- IrPt8 (No. 139): PET-MAD-S 1.6 (machine-learned potential) volume 15 Å³ per atom
- BaTiS4 (C2/c): DFT (PBEsol) volume 27 Å³ per atom
- MgAlGaO4 (Imma): SevenNet-l3i5 (machine-learned potential) volume 10 Å³ per atom
- MoSi2O6 (No. 15): HSE06 hybrid DFT volume 11 Å³ per atom
- PbTiO3 (No. 12): SevenNet-0 (machine-learned potential) volume 14 Å³ per atom [observed: PbTiO3 (P4mm): volume = 12.68 Å³/atom (298 K, diffraction)]
- CdHg2Te3 (No. 36): HSE06 hybrid DFT volume 35 Å³ per atom
- NiIn3 (P42/mnm): SevenNet-0 (machine-learned potential) volume 22 Å³ per atom
- Bi5SbTe8S (No. 8): MACE-MPA-0+D3(BJ) (machine-learned potential) volume 33 Å³ per atom